{"compound": "fluorite-type PtGa2", "space_group": "Fm-3m", "system": "wavelength: 633, thickness: 10", "method": "PBEsol", "CIELAB b*": 30, "chroma √(a*² + b*²)": 31, "solar-weighted absorptance of a planar surface [%]": 24, "visible light transmittance of a film 10 nm thick [%]": 50, "hyperbolic bandwidth [eV]": 0.00, "ΔR between polarizations at 633 nm [points]": 0}
{"compound": "Te4Th", "space_group": "I4/mmm, #139", "method": "r2SCAN, from the optical spectrum", "Drude plasma energy ħω_p [eV]": 5.95}
{"compound": "SbScSi2Te6", "space_group": "R3, #146", "method": "r²SCAN", "electron effective mass for density of states calculations [m_e]": 4.70, "lightest-direction me* (r2SCAN) [m_e]": 0.97, "maximum eigenvalue of the r2SCAN electron effective mass tensor [m_e]": 12.25, "energy of the next band above the CBM at the same k-point, relative to the CBM [eV]": 0.48, "density of states effective mass of holes mdh [m_e]": 2.98, "hole effective mass in the lightest direction [m_e]": 0.55}
{"compound": "F2Nb2O6Zr", "space_group": "Cmm2, #35", "method": "r²SCAN", "formation energy [eV/atom]": -3.2}
{"compound": "CaN2Ta", "space_group": "R-3m, #166", "method": "r²SCAN", "mass density [g/cc]": 8.61, "energy above the convex hull of competing phases [meV per atom]": 14, "cohesive energy Ec [eV/atom]": 6.32, "density of states at the Fermi level [per eV per atom]": 0.31}
{"compound": "InN2Th2", "space_group": "I4/mmm, #139", "method": "PBE", "formation energy [eV/atom]": -1.3}
{"compound": "AlLiS4Si", "space_group": "P222, #16", "method": "r2SCANh", "calculated smallest direct band-gap energy Eg,dir [eV]": 4.16, "mass density [g/cc]": 2.20}
{"compound": "BaTa2S4", "space_group": "P2221", "method": "HSE06", "calculated smallest direct band-gap energy Eg,dir [eV]": 1.01, "calculated Eg (with SOC) [eV]": 0.91}
{"compound": "titanium pyroarsenate", "space_group": "C2, #5", "system": "start: HSE06", "method": "GW (G₀W₀@HSE06)", "calculated bandgap energy [eV]": 5.8}
{"compound": "AsH3MnO6", "space_group": "P2_1, #4", "method": "r2SCAN+rVV10", "remark": "the magnetic order is undecided", "net magnetization [μ_B/atom]": 0.3}
{"compound": "SiSeS", "space_group": "I4122", "method": "r2SCAN+rVV10", "mean atomic volume [A^3/atom]": 24}
{"compound": "Au5Mg", "space_group": "P-62m, #189", "method": "r²SCAN", "mass density [g/cc]": 16.02, "energy above the convex hull of competing phases [meV per atom]": 20, "cohesive energy Ec [eV/atom]": 3.40, "density of states at the Fermi level [per eV per atom]": 0.26}
{"compound": "Ag4CoO4Sc", "space_group": "P2/m, #10", "method": "r²SCAN", "solar-weighted absorptance of a planar surface [%]": 64, "plasmonic figure of merit −ε′/ε″ at 633 nm": 0.00, "reflectivity at 633 nm [%]": 25, "visible light transmittance of a film 10 nm thick [%]": 57, "ΔR between polarizations at 633 nm [points]": 16, "plasma frequency anisotropy ωp,mid/ωp,max along the principal axes": 0.93}
{"compound": "NaAlF4", "space_group": "C2", "method": "r²SCAN", "mean atomic volume [A^3/atom]": 13, "experiment": "NaAlF4 (Cmcm): volume = 11.86 Å³/atom (293 K, diffraction)"}
{"compound": "CeF2LiN", "space_group": "Cmcm, #63", "method": "the Bethe-Salpeter equation (on r2SCAN's bands)", "BSE binding energy of the lowest singlet exciton [eV]": 0.669, "energy separation from S1 to the first bright excitonic state [meV]": 0.000, "total oscillator strength f_tot of the first bright exciton [per nm³]": 0.67, "oscillator strength f of the lowest-energy bright exciton, maximized over light polarization [per nm³]": 2.0, "ΔEST [meV]": 102.8}
{"compound": "Li2Na5O16P5", "space_group": "Cc, #9", "method": "r2SCAN+rVV10", "net magnetization [μ_B/atom]": 0.0}
{"compound": "Bi4O13Re2", "space_group": "P1, #1", "method": "r2SCAN, of the electrons alone, at long wavelengths", "birefringence δ": 0.350, "refractive index n": 2.183}
{"compound": "CFe8", "space_group": "I4/mmm, #139", "method": "r²SCAN", "net magnetization [μ_B/atom]": 2.2}
{"compound": "BSnY3", "space_group": "Pm-3m, #221", "method": "r²SCAN", "electrical resistivity due to phonon scattering at 300 K in the direction of highest conductivity, calculated with r²SCAN [micro-ohm cm]": 74.57, "resistivity ratio of the least conductive to the most conductive direction at the r2SCAN level": 1, "Ziman resistivity ρe-ph at T = 77 K (r²SCAN) [micro-ohm cm]": 11.41, "phonon-limited temperature coefficient of resistivity α (r2SCAN, 300 K) [% per K]": 0.398, "Drude mean free time of electrons at 300 K from the r2SCAN functional [fs]": 19.7, "r2SCAN plasma frequency [eV]": 1.83}
{"compound": "Re2O3NF2", "space_group": "Pmmm", "method": "r2SCAN+rVV10", "net magnetization [μ_B/atom]": 0.0}
{"compound": "Cu4Li2Na2S5", "space_group": "R-3m, #166", "system": "wavelength: 800, thickness: 10", "method": "r2SCAN, from the optical spectrum", "Drude plasma energy ħω_p [eV]": 3.01}
{"compound": "HHgSc", "space_group": "P4/nmm, #129", "method": "PBEsol", "formation energy [eV/atom]": -0.6}
{"compound": "GePdS", "space_group": "Pca2_1, #29", "method": "r2SCAN+rVV10", "wavenumber of the softest optical phonon [cm^-1]": 113, "max. Gamma-point phonon frequency (incl. LO/TO splitting) [cm^-1]": 358}
{"compound": "Pt2Si", "space_group": "I4/mmm", "method": "r²SCAN", "hyperbolic bandwidth [eV]": 0.00, "chroma √(a*² + b*²)": 4, "lightness L*": 82, "a* (redness/greenness)": 1, "CIELAB b*": 3, "minimum ħω_p over polarizations [eV]": 6.19}